DFT results

## tetragonal NbTa3C4 (P4/mmm)
PET-OMAD-S (machine-learned potential) results
second-order elastic constant C44: 104.8 GPa
VRH Poisson's ratio: 0.284
longitudinal wave speed c_L in a polycrystal: 6.210 km/s
aggregate shear-wave velocity V_S: 3.409 km/s
Debye temperature from elastic wave velocities: 509.3 K

## B2 ruthenium aluminide (Pm-3m)
DFT (PBE) results
B_0: 204 GPa
expt.: bulk modulus = 208 GPa

## AuCu3-type In3Sc (Pm-3m)
DFT-LDA results
volume per atom: 21.1 Å3/atom
expt.: volume = 22.18 Å³/atom (diffraction)

## cubic Fe4VNb3Sb4 (P-43m)
DFT (PBEsol) results
B_0: 182 GPa

## L12 Cu3Pd (Pm-3m), (001) biaxial strain, ε = -0.8%
r2SCAN meta-GGA results
mean density of states in a window of roughly ±0.2 eV centred on E_F: 0.354 states/eV per atom
Drude plasma energy ħω_p averaged over directions: 7.179 eV
Drude ħω_p (ab-plane component): 7.205 eV
unscreened plasma frequency along c: 7.129 eV
direction-averaged ρλ: 8.065 10⁻¹⁶ Ω m²
ρλ figure of merit for basal-plane transport: 8.134 10⁻¹⁶ Ω m²

## antifluorite Li2Se (Fm-3m)
DFT (PBEsol) results
volume per atom: 17.5 Å3/atom
expt.: volume = 18.05 Å³/atom (diffraction)

## tetragonal TiSi3C4 (P-4m2), ε_biax = +2% in the (001) plane, all other strains zero
HSEsol results
computed smallest direct gap: 2.217 eV

## ZrTaNb2N4 (P4mm)
DFT (PBEsol) results
lowest Γ-point phonon frequency excluding acoustic modes (imaginary reported as negative): 67.33 cm-1

## Ni3InN (Pm-3m)
DFT (PBEsol) results
volume per atom: 11.1 Å3/atom

## rock-salt LaS (Fm-3m)
PBE+D3(BJ) results
volume per atom: 24.6 Å3/atom
expt.: volume = 25.08 Å³/atom (diffraction)

## tetragonal NbSiC (P4/nmm)
revPBE results
computed band gap: 0.00 eV

## TaNb3 (P4/mmm)
PET-OMat-S (machine-learned potential) results
second-order elastic constant C11: 222.6 GPa
second-order elastic constant C12: 147.9 GPa
second-order elastic constant C13: 147.6 GPa
second-order elastic constant C33: 224.0 GPa
second-order elastic constant C44: -1.24 GPa